evGW0@r2SCAN predicts that Mg4Mo3WN8 (Imm2) has a theoretical E_gap of 1.30 eV.
SCAN gives cubic Rb3ReH6 (Fm-3m) (fixed Cs3ReH6 cell) a theoretical E_gap of 0.00 eV.
HISS predicts that Fe3As2O8 (P-1) (+2% biaxial strain in the (001) plane) has a theoretical E_gap of 3.67 eV.
WC predicts that monoclinic Sr2CoIn2O6 (C2/m) has a theoretical E_gap of 0.00 eV.
SCAN gives orthorhombic CsLuCdS3 (Cmcm) a theoretical E_gap of 3.18 eV.
HSE06+D3 gives monoclinic C3H3ClN2O3 (P2_1/m) a theoretical E_gap of 4.43 eV.
In the lab, N2 (Pa-3) shows an optical gap of 8.5 eV (film, 6 K, VUV absorption). MVS predicts that gamma-N (at a pressure of 2 GPa) has a theoretical E_gap of 6.92 eV.
r2SCAN+D3(BJ) predicts that SnPt3Se8 (C2/m) has a theoretical E_gap of 0.35 eV.
LDA gives Hf4ZrRh (P4/mmm) (-0.5% uniaxial strain along [001]) a theoretical E_gap of 0.00 eV.
In the lab, WRu (phase not stated) shows a band gap of 0 eV (a metal, no gap). HSE06 gives cubic WRu (Pm-3m) a theoretical E_gap of 0.00 eV.
HISS predicts that tetragonal La2Y2In2O (I4/mmm) has a theoretical E_gap of 0.00 eV.
HSEsol gives rhombohedral Mg3Sc2O6 (R3m) a theoretical E_gap of 4.14 eV.
r²SCAN gives tetragonal V5Se4 (I4/m) (+2.25% biaxial strain parallel to (001), zero out-of-plane strain) a theoretical E_gap of 0.00 eV.
evGW0@r2SCAN predicts that monoclinic CsKO2 (C2/c) has a theoretical E_gap of 4.25 eV.
GW (G₀W₀@HSE06) predicts that Ga8N2AsP3Sb2 (C2) has a theoretical E_gap of 1.77 eV.
mBEEF predicts that orthorhombic MnCo4MgAl2 (Pmmm) has a theoretical E_gap of 0.00 eV.
HSE06 predicts that monoclinic La4ZnCd2HgSi4 (C2) has a theoretical E_gap of 0.00 eV.
HSE06 gives cubic BeZrIrAl (F-43m) a theoretical E_gap of 0.85 eV.
r²SCAN predicts that Tl6WO12 (R-3) has a theoretical E_gap of 0.51 eV.
rSCAN predicts that cubic BeHg3S4 (P-43m) has a theoretical E_gap of 0.83 eV.
revTPSS predicts that tetragonal NaAlSiO4 (I-4) (ordered I-4 structure with 33% unlike-atom pairs) has a theoretical E_gap of 3.89 eV.
LDA predicts that W2NiAg (Pmm2) (at 4 GPa) has a theoretical E_gap of 0.00 eV.
Experimentally, MgMoO4 (C2/m) has a band gap of 4.97 eV (single crystal, optical absorption edge). HSE06 predicts that beta-MgMoO4 has a theoretical E_gap of 5.36 eV.
r²SCAN predicts that MnCoIn (I4mm) has a theoretical E_gap of 0.00 eV.